cubic K3TeH (Pm-3m), S(Te) center, 1-in-8 replacement by HISS -> computed largest gap near E_F 4.177 eV, computed E_gap (HOMO-LUMO) 4.177 eV
moissanite-6H (SiC), Cl(C) center (site 1 of 3), 1-in-24 replacement by DFT (PBEsol) (remark: doubtful: the cell, or its vacuum, may be too small for this result) -> computed largest gap near E_F 0.326 eV; vs measured: undoped SiC (6H, P63mc): band gap 3.05 eV (approximate)
trigonal Ga3PAs2 (P3m1), Te(P) center (site 2 of 2), dopant: Te, 25% by DD-RSH-CAM -> computed largest gap near E_F 0.654 eV, computed E_gap (HOMO-LUMO) 0.000 eV
orthorhombic Sc2S3 (Fddd) by DSH -> computed largest gap near E_F 2.461 eV, computed E_gap (HOMO-LUMO) 2.461 eV; vs measured: band gap 2.53 eV (powder, diffuse reflection spectroscopy)
monoclinic Rb2Li2ZrTe4 (C2), Zr(Li)⁰ center (site 2 of 2), 36-atom simulation cell by DD-RSH-CAM -> computed largest gap near E_F 1.739 eV, computed E_gap (HOMO-LUMO) 1.739 eV, net μ_spin per cell 1 μ_B, maximum local spin moment 0.243 μ_B
tetragonal SrHfO3 by SG4 -> computed largest gap near E_F 4.086 eV, computed E_gap (HOMO-LUMO) 4.086 eV; vs measured: SrHfO3 (cubic perovskite, Pm-3m): band gap 6.1 eV
rhombohedral ScZn2BiO6 (R3) by SCAN+rVV10 -> computed largest gap near E_F 2.552 eV, computed E_gap (HOMO-LUMO) 1.668 eV
rhombohedral Cd6HgS6Se (R3m), V(Cd)⁰ center (site 4 of 6), 42-atom simulation cell by hybrid DFT (HSE06) (remark: doubtful: the moment doesn't fit the electron count, so bands are partly filled on this k-mesh) -> computed largest gap near E_F 1.016 eV, computed E_gap (HOMO-LUMO) 0.000 eV, net μ_spin per cell 1 μ_B, maximum local spin moment 0.356 μ_B
orthorhombic BaGa2B2O7 (Cmcm), V(B)⁰ center, 24-atom simulation cell by DFT (LDA) -> computed largest gap near E_F 3.020 eV, computed E_gap (HOMO-LUMO) 0.000 eV
tetragonal CaSnN2 (I-42d), Ca(i)⁰ center, 32-atom simulation cell by DFT (PBEsol) -> computed largest gap near E_F 0.881 eV, computed E_gap (HOMO-LUMO) 0.881 eV; vs measured: undoped CaSnN2 (R-3m): band gap 2.3 eV (UV-vis diffuse reflectance)
monoclinic Li2SnGeS4 (Cm) by DFT (LDA) -> computed largest gap near E_F 1.798 eV, computed E_gap (HOMO-LUMO) 1.798 eV
monoclinic Cd3Zn2S2Se3 (Cm), As(Se) center (next to 1 Cd and 3 Zn), 1-in-9 replacement by B3LYP (remark: doubtful: a missing or small moment may come from starting with too little spin, or none) -> computed largest gap near E_F 1.362 eV, net μ_spin per cell 0.000 μ_B, maximum local spin moment 0.000 μ_B
tetragonal MgAl2O4 (I41/amd) by DSH -> computed largest gap near E_F 9.030 eV, computed E_gap (HOMO-LUMO) 9.030 eV
hexagonal CrN2 (P63/mmc), vanadium atom occupying a chromium lattice site, 1-in-18 replacement by revTPSS -> computed largest gap near E_F 0.571 eV, computed E_gap (HOMO-LUMO) 0.000 eV
rhombohedral Bi2Se3, Pt(Bi) center, 1-in-14 replacement by rVV10 -> computed largest gap near E_F 0.246 eV, computed E_gap (HOMO-LUMO) 0.000 eV; vs measured: undoped Bi2Se3 (quintuple-layer structure, R-3m): band gap 0.3 eV (ARPES)
trigonal Cd3Hg2ZnS6 (P3m1), V(Cd)⁰ center (site 3 of 3), 48-atom simulation cell by DFT (r2SCAN) -> computed largest gap near E_F 0.866 eV, computed E_gap (HOMO-LUMO) 0.000 eV
rhombohedral LiLa2FeO6 (R-3), Mg(Fe) center, 1-in-4 replacement by r2SCAN+rVV10 (remark: not the ground state) -> computed largest gap near E_F 0.728 eV, computed E_gap (HOMO-LUMO) 0.000 eV
BaZn2Si2O7 (Cmcm) by M06-SX -> computed largest gap near E_F 5.572 eV, computed E_gap (HOMO-LUMO) 5.572 eV
SrPS3 (P21/c), Sn substituting for P, 12.5% Sn by DD-PBE0 -> computed largest gap near E_F 2.759 eV, computed E_gap (HOMO-LUMO) 1.587 eV, net μ_spin per cell 1 μ_B, maximum local spin moment 0.114 μ_B
cubic Sr3NBi (Pm-3m), S(N) center, 1-in-7 replacement by hybrid DFT (HSE06) -> computed largest gap near E_F 1.111 eV, computed E_gap (HOMO-LUMO) 0.000 eV; vs measured: Sr3NBi (Pm-3m): optical gap 0.89 eV (at an unstated temperature, by diffuse reflectance, on a powder)
trigonal CaCu2S2 (P-3m1), Se(S) center, 1-in-18 replacement by DFT (LDA) -> computed largest gap near E_F 0.945 eV, computed E_gap (HOMO-LUMO) 0.945 eV
monoclinic CdSnO3 (P21/m) by hybrid DFT (HSE06) -> computed largest gap near E_F 2.435 eV, computed E_gap (HOMO-LUMO) 2.435 eV; vs measured: CdSnO3 (perovskite): band gap 3.0 eV
monoclinic Mg2CdHg4Te7 (Cm) by DFT (r2SCAN) -> computed largest gap near E_F 0.207 eV, computed E_gap (HOMO-LUMO) 0.207 eV
SnZnSSe, sheet by r2SCAN+rVV10 -> computed largest gap near E_F 1.973 eV, computed E_gap (HOMO-LUMO) 1.973 eV